Simulation summary

Q: What does r2SCAN give for Li2PbGeS4 [Cmmm]?
A: The magnetic moment per atom is 0.0 μ_B/atom.

Q: What does r2SCAN give for Sc4Ge2C [I4/mmm]?
A: The calculated bandgap energy is 0.0 eV.

Task: estimate the r2SCAN result for NbO(PO4) [C2/m].
Answer: magnetic moment per atom 0.0 μ_B/atom

Task: estimate the r²SCAN with independent particles and r²SCAN's gap, at long wavelengths result for 3C-GaP.
Answer: long-wavelength birefringence in the independent-particle approximation 0.000 and index of refraction n(λ → ∞) at the independent-particle level 3.09
In the lab, it shows a refractive index of 3.31 (typical value).

Q: What does r²SCAN, for the best-conducting or the mean polarisation give for TaWAl6 [P4/mmm] (wavelength: 633, thickness: 10)?
A: The lowest plasmon resonance energy (max-conductivity or avg. polarization) is 18.83 eV.

Task: estimate the PBEsol result for Ti2Se2S [Immm].
Answer: cell volume per atom 18 Å³ per atom

Q: What does r2SCAN give for HoMnO3 [Pnma]?
A: The cell volume per atom is 11 Å³ per atom.
Experiment gives HoMnO3 (P63cm) a volume of 12.43 Å³/atom (diffraction).

Q: What does r2SCAN give for YPaPoO6 [C2/m]?
A: The density ρ is 8.84 g/cm³, the energy above the convex hull of competing phases is 33 meV/atom and the cohesive energy (E_coh) is 6.31 eV per atom.